Experimentally, unstrained Ta2O5 (phase not stated) has a band gap of 4.0 eV (approximate). Ta2O5 in Cmmm (+1.6% uniaxial strain along [100], other dimensions held) was studied in GLLB-SC, where its calculated band gap equals 4.39 eV. Experiment gives unstrained BaZr0.5Sn0.5O3 (alloy, Pm-3m) a band gap of 4.2 eV (UV-vis diffuse reflectance at room temperature). Ba2ZrSnO6 in Fm-3m (+3.6% shear strain between [001] and [110]) was studied in r2SCAN meta-GGA, where its calculated band gap equals 4.74 eV. Within DFT (PBE), W3FeB8 in P3m1 is found to have a calculated band gap of 0.00 eV. YPbPS in P4/mmm was studied in DFT (PBE), where its calculated band gap equals 0.00 eV.